Calculated properties

compound & symmetry & case & functional & remark & result & expt. \\
\hline
In6P4AsSb & P3m1 & Ge substituting for As, 1 in 4 & LDA & doubtful: it includes the strain energy of another functional's geometry & substitution energy 0.78 eV & - \\
PrAu2In (110) & Fm-3m, No. 225 & film 5.0 angstroms in thickness & LDA & - & net magnetic moment 0.69 μB per atom & - \\
BaNi2Ga2 (100) & I4/mmm, No. 139 & film 4.2 angstroms in thickness & r2SCAN+rVV10 & - & work function 2.63 eV & - \\
marcasite-type CoSe2 & - & aluminum on the cobalt site (Al_{Co}), 1 out of 8 & optPBE-vdW & - & density of states within about 0.4 eV of the Fermi level 0.706 states/eV per atom & - \\
NiGaSn2O6 & R3, No. 146 & - & vdW-DF2 & - & net magnetic moment 0.15 μB per atom & - \\
In3GaAs4 (11-20) & P3m1, No. 156 & film 10.5 angstroms in thickness & HSE06 & - & calculated smallest direct gap 1.494 eV & bulk In0.75Ga0.25As (alloy, F-43m): band gap 0.57 eV (12 K, band-to-band photoluminescence peak) \\
ScBiSb2Se6 & Cm & sheet, 1 layer & rVV10 & - & cleavage energy 0.40 J/m² & - \\
K2YSbS4 & P2/m & neutral Cu interstitial, 32-atom cell, from the pure elements & HSE06 & doubtful: it includes the strain energy of another functional's geometry & formation energy 1.24 eV & - \\
LiLa2MoO6 & P21/c, No. 14 & nitrogen on the oxygen site (N_{O}) (site 2 of 3), 1 out of 24 & r2SCAN+rVV10 & doubtful: the cell may not be fully relaxed & calculated widest gap near the Fermi level 2.061 eV; calculated gap between filled and empty levels 0.413 eV & - \\
SrCaSCl2 & P2/m & - & HSE06+D3(BJ) & - & calculated band gap 4.67 eV & - \\
BaMn3As3 & P63/m, No. 176 & - & r2SCAN & doubtful: it relaxed to a cell whose proportions differ from the given one's by over 8%; without LO-TO splitting & highest zone-center phonon frequency 262 cm⁻¹ & - \\
TiSb & P213, No. 198 & - & r2SCAN & - & density 7.184 g/cm³; mean distance to the nearest neighbour 2.790 Å; lattice constant a 5.393 Å; mean distance from Sb to its 13 nearest neighbours 3.099 Å & - \\
stannite Cu2HgGeS4 & I-42m, No. 121 & bromine on the sulfur site (Br_{S}), 1 out of 16 & PET-MAD-S 1.6+D3(BJ) (machine-learned potential) & - & substitution energy 0.62 eV & - \\
CoPtCu2 & I-4m2 & (100) surface, 3.7 Å film & LDA & - & density of states within about 0.2 eV of the Fermi level 1.231 states/eV per atom; spin polarisation near the Fermi level -66.77 %; largest spin moment on one atom 1.883 μB & - \\
Sc4Ru3Fe (100) & I4/mmm, No. 139 & film 6.7 angstroms in thickness & HSE06 & - & calculated band gap 0.00 eV & - \\
ZrCu6Ga6 & Immm, No. 71 & - & OFR2 & doubtful: it includes the strain energy of another functional's geometry & formation energy -0.26 eV per atom & - \\